When In$_{2}$Co$_{2}$Y$_{3}$La [Cm, monoclinic] is calculated with r2SCAN, the volume is 24.6 Å³/atom. We ran rVV10 on C$_{5}$H$_{6}$N$_{2}$O$_{4}$ [P$\bar{1}$, triclinic] (+3% isotropic strain within the (010) plane) and found that its volume is 9.7 Å³/atom. As measured, unstrained C5H6N2O4 (P-1) has a volume of 9.88 Å³/atom (293 K, diffraction). We ran PBEsol on Al$_{2}$Au$_{2}$Ni$_{2}$TiZr [P3m1, trigonal] and found that its volume is 15.6 Å³/atom. When V3NbCo2 [P4/mmm] is calculated with r2SCAN (remark: doubtful), the volume is 13.3 Å³/atom. When HgPb$_{3}$S$_{4}$ [P$\bar{4}$3m, cubic] is calculated with PET-OMAD-S (machine-learned potential), the volume is 32.2 Å³/atom. We ran PBEsol on Mn$_{4}$Sc$_{2}$SiGeC$_{2}$ [Amm2, orthorhombic] and found that its volume is 12.5 Å³/atom. We ran r2SCAN on HfScMg [I4mm, tetragonal] and found that its volume is 22.9 Å³/atom. We ran PBEsol on CuZnCa$_{2}$O$_{4}$ [Cmmm, orthorhombic] and found that its volume is 11.8 Å³/atom. We ran r2SCAN on Al$_{3}$GaBAs$_{5}$ [R3m, rhombohedral] (R3m chemical order, 14% hetero-pairs) and found that its volume is 21.1 Å³/atom. We ran PBEsol on KTi2PbO6 [C2/c] and found that its volume is 15.7 Å³/atom. When Pt$_{3}$Rh [Pm$\bar{3}$m, cubic] (+2.4% isotropic strain within the (001) plane) is calculated with r2SCAN-L, the volume is 15.5 Å³/atom. We ran SevenNet-l3i5 (machine-learned potential) on TlPt$_{6}$Cr [P4/mmm, tetragonal] and found that its volume is 16.1 Å³/atom.